Computed values

NbRuCoAl9 [R3, rhombohedral] by PBEsol => theoretical density 4.644 g cm⁻³, average nearest-neighbor distance 2.597 Å, lattice parameter a 4.894 Å, c-axis length 25.64 Å, average distance from the Nb site to its 12 nearest neighbors 2.801 Å
Fe2CoPt [I4/mmm, tetragonal] by PBEsol => theoretical density 12.52 g cm⁻³, average nearest-neighbor distance 2.577 Å, lattice parameter a 3.654 Å, c-axis length 7.268 Å, average distance from the Pt site to its 12 nearest neighbors 2.579 Å
MgNiAgIn [P-42m, tetragonal] by r2SCAN => theoretical density 7.691 g cm⁻³, average nearest-neighbor distance 2.739 Å, lattice parameter a 6.332 Å, c-axis length 6.583 Å, average distance from the Ni site to its 12 nearest neighbors 2.889 Å
Hf3Co8Au [R3m, rhombohedral] by r2SCAN => theoretical density 12.44 g cm⁻³, average nearest-neighbor distance 2.525 Å, lattice parameter a 4.849 Å, c-axis length 23.68 Å, average distance from the Au site to its 16 nearest neighbors 2.866 Å
NaAg3HfTe4 [P-43m, cubic], uniaxial [001] strain of +0.8% by HSE06 => theoretical density 5.756 g cm⁻³, average nearest-neighbor distance 2.802 Å, minimum first-shell coordination distance d_min of Te 2.724 Å, longest Te–neighbour distance in the first coordination sphere 3.065 Å, mean transverse strain ε_trans -0.253 %
Ni5Ga3 [Cmmm, orthorhombic] by r2SCAN => theoretical density 9.075 g cm⁻³, average nearest-neighbor distance 2.441 Å, lattice parameter a 6.683 Å, unit-cell edge length b 7.436 Å, c-axis length 3.701 Å, average distance from the Ga site to its 12 nearest neighbors 2.552 Å [experiment: a = 6.72, b = 7.53, c = 3.77 Å (diffraction, on the paper's own axes)]
MgMnSn [P4/nmm, tetragonal], AFM stacking of FM (100) layers by PBEsol => theoretical density 5.649 g cm⁻³, average nearest-neighbor distance 2.767 Å
Hg3S2Te [Cm] by r2SCAN => theoretical density 7.560 g cm⁻³, average nearest-neighbor distance 2.617 Å